Sc2InGa2N5 (P1, no. 1)
functional: PET-OMAD-S (machine-learned potential)
energy per atom referenced to the C2/m atomic arrangement: 1.282 meV/atom

Fr5BrClI3 (P1, no. 1), P1 site ordering, fraction of unlike pairs = 40%
functional: DFT (PBEsol)
me*: 0.31 m_0

BiVCl6 (R-3)
functional: HSE06 hybrid DFT
calculated band-gap energy: 2.57 eV

MgCd2Te3 (Cc, no. 9), +0.5% [010] uniaxial strain
functional: EV93
me*: 0.15 m_0

Cr7Se8 (C2/m, no. 12)
functional: MACE-MPA-0 (machine-learned potential)
mean atomic volume: 19.5 A^3/atom
observed: volume 18.64 Å³/atom (diffraction)

Ta3Co4Ge4 (Immm)
functional: vdW-DF3-opt1
DOS within ~0.4 eV of EF: 0.598 states/eV per atom

Nb4InSnC2 (P-6m2, no. 187)
functional: GAM
DOS within ~0.2 eV of EF: 0.474 states/eV per atom

In7P5As2 (I-4m2, no. 119), +4.5% biaxial strain parallel to (100)
functional: PET-OMAD-S (machine-learned potential)
mean atomic volume: 27.8 A^3/atom

AuVS2 (R-3m)
functional: PET-MAD-S 1.6 (machine-learned potential)
C44: 31.26 GPa
Poisson's ratio (Hill): 0.280
longitudinal sound velocity vl (polycrystalline): 4.644 km s⁻¹
shear sound speed (polycrystalline): 2.569 km s⁻¹
θD from elastic constants: 329.6 K

Ba2IrAuIn4 (Amm2)
functional: PET-OMat-S (machine-learned potential)
shear modulus (VRH average): 13.67 GPa
VRH-averaged elastic modulus E: 36.88 GPa
Poisson's ratio (Hill): 0.348
longitudinal sound velocity vl (polycrystalline): 2.667 km s⁻¹
shear sound speed (polycrystalline): 1.286 km s⁻¹
θD from elastic constants: 141.4 K

Cd4SeTeS2 (Amm2, no. 38), +1.6% biaxial strain parallel to (100)
functional: PET-OMat-S+D3(BJ) (machine-learned potential)
strain energy Es: 3.372 meV/atom
half-trace of the in-plane stress tensor (compression negative): 1.191 GPa

V3Fe (Pm-3n, no. 223)
functional: AM05
mean atomic volume: 12.1 A^3/atom

GaB3P2Sb2 (Amm2)
functional: HISS
mean atomic volume: 16.5 A^3/atom

RhPt5 (Cmmm, no. 65), in the RhRu5 lattice
functional: r2SCAN meta-GGA
avg. NN distance rNN: 2.663 Å
average Pt-site bond length (12 nearest neighbors): 2.679 Å

SrBi2S4 (R-3m, no. 166)
functional: HSE06+D3(BJ)
ΔHf: -1.03 eV atom⁻¹

YLuAl2O6 (P4/mmm, no. 123), in the LaLuAl2O6 lattice
functional: rSCAN
calculated minimum direct band gap: 3.693 eV

CsRbPtH4 (I-4m2, no. 119)
functional: DFT (PBEsol)
mean atomic volume: 21.9 A^3/atom

caesium lead bromide (CsPbBr3) (Cmcm, no. 63), under uniaxial strain of +2% in the [100] direction, other dimensions fixed
functional: HSE06 hybrid DFT
avg. NN distance rNN: 3.174 Å
shortest bond length from Pb to its first coordination sphere: 3.023 Å
distance from lead to the furthest atom in its first coordination sphere: 3.091 Å

Ba2La2Cu2Se3S3 (Pm, no. 6), +4.5% biaxial strain parallel to (001)
functional: HSE06 hybrid DFT
calculated minimum direct band gap: 2.030 eV
strain energy Es: 29.39 meV/atom
half-trace of the in-plane stress tensor (compression negative): 3.364 GPa

TiNbSb (Pnma)
functional: DFT (PBEsol)
ΔHf: -0.39 eV atom⁻¹

Lu6TaO12 (R-3)
functional: MACE-MPA-0 (machine-learned potential)
remark: without LO-TO splitting
highest phonon wavenumber at q = 0 (without LO–TO splitting): 730 cm⁻¹

Ga2Al3N5 (Imm2, no. 44)
functional: HSE06+BSE
BSE refractive index at 589 nm: 2.277

C10H11NTe (P-1, no. 2), at p = 4 GPa
functional: rVV10
calculated band-gap energy: 2.32 eV

ScPt6Ag (P4/mmm, no. 123)
functional: HSE06 hybrid DFT
DOS within ~0.2 eV of EF: 0.749 states/eV per atom